r2SCAN predicts that a sulfur atom occupying a chlorine lattice site in LiAgCl$_{2}$ [#122] (1 in 16) has a lattice constant c of 11.00 Å, a mean distance from the doped site to its 4 nearest neighbours of 2.382 Å and a change in volume per atom of -1.167 %. PBEsol gives a copper atom occupying a cadmium lattice site (site 4 of 4) in Cd$_{4}$ZnS$_{4}$Te [#160] (1 in 16) (remark: doubtful: the moment doesn't fit the electron count, so bands are partly filled on this k-mesh) a calculated gap between filled and empty levels of 0.000 eV. r2SCAN gives the (001) surface of IrB [Pnma] (8.1 Å film) a work function of 4.99 eV. r2SCAN gives an isolated sheet of HgPtCl$_{6}$ [#12] (1 layer) an electron affinity of 5.38 eV. PET-MAD-S 1.6 (machine-learned potential) gives AgInSeTe [#9] a shear modulus (Hill average) of 12.11 GPa, a Young's modulus (Hill average) of 33.20 GPa, a Poisson's ratio (Hill average) of 0.371, a longitudinal speed of sound in a polycrystal of 3.199 km/s, a transverse speed of sound in a polycrystal of 1.448 km/s and an elastic Debye temperature of 155.0 K. optB88-vdW predicts that an isolated sheet of TlNbOBr$_{4}$ [#5] (2 layers) has a mean electron effective mass of 0.60 electron masses. As measured, bulk AsP (alloy, Cmce) has a band gap of 0.23 eV (FTIR absorption). r²SCAN+D3(BJ) gives an isolated sheet of AsP [#10] (2 layers) a calculated band gap of 1.34 eV. HSE12s predicts that a TaAu$_{4}$(110) slab [#139] (6.2 Å film) has a work function of 4.64 eV. PBEsol predicts that SrPdP [#109] has a volume of 21.0 Å³ per atom. PBEsol predicts that a HfTa$_{2}$Mn$_{3}$(110) slab [#123] (8.6 Å film) has a surface energy of 2.90 J/m². r²SCAN+SOC gives Zr6AuBi2 [P31m] a density of states within about 0.4 eV of the Fermi level of 0.660 states/eV per atom. PBEsol gives a neutral sulfur vacancy in Sr$_{2}$Sc$_{2}$Bi$_{2}$S [#139] (35-atom cell, from the pure elements) a formation energy of 3.79 eV. mBEEF gives MnHfAs$_{2}$O$_{8}$ [#119] (remark: not the ground state) a largest spin moment on one atom of 4.622 μB. r2SCAN gives Hf$_{2}$TaSe$_{4}$Te$_{2}$ [#12] (remark: doubtful: it includes the strain energy of another functional's geometry) a formation energy of -1.11 eV per atom. r²SCAN+rVV10 predicts that Ru4Ir4Ni [I4/mmm] has a volume of 13.4 Å³ per atom. PET-OMat-S (machine-learned potential) gives TaRuRhGe [#119] an elastic constant C11 of 234.7 GPa, an elastic constant C12 of 236.0 GPa, an elastic constant C13 of 178.5 GPa, an elastic constant C33 of 333.7 GPa and an elastic constant C44 of 54.32 GPa. PBEsol+DMFT predicts that the (010) surface of Pd2Ni3GeSi3 [Amm2] (5.4 Å film) has a largest lasting moment of a d shell in the paramagnet of 0.098 μB, a largest instantaneous moment of a d shell of 0.987 μB and a mass enhancement of the quasiparticles of 1.208. When SrTiO3 (I4/mcm) is measured, the band gap is 3.26 eV (perovskite, single crystal, 3 K, optical absorption). GW (G0W0@HSE06) predicts that tetragonal SrTiO3 [I4/mcm] has a calculated band gap of 3.74 eV. r2SCAN predicts that a slab model of the (100) surface of CaPd$_{2}$InGa (about 9 Å thick (on the ordered crystal's own axes)) has a work function of 3.89 eV. HSE06 gives Zn$_{6}$Cd$_{2}$SeTe$_{7}$ [#25] (remark: doubtful) an extinction coefficient at 589 nm of 0.124 and an extinction coefficient at 193 nm of 2.093. SevenNet-0 (machine-learned potential) predicts that a neutral Zr-on-Ta antisite in ScZrTaO6 [P42nm] (36-atom cell, from the pure elements) has a formation energy of 0.84 eV. PBEsol+DMFT predicts that a La$_{2}$Rh$_{2}$Bi(100) slab [#127] (3.8 Å film) has a largest lasting moment of a d shell in the paramagnet of 0.052 μB, a largest instantaneous moment of a d shell of 1.188 μB and a mass enhancement of the quasiparticles of 1.066. LDA gives GaAl$_{5}$P$_{3}$Sb$_{3}$ [#25] a calculated gap between filled and empty levels of 0.129 eV. HSE06 predicts that a ZrIr$_{2}$Si(001) slab [#63] (6.9 Å film) has a work function of 4.61 eV.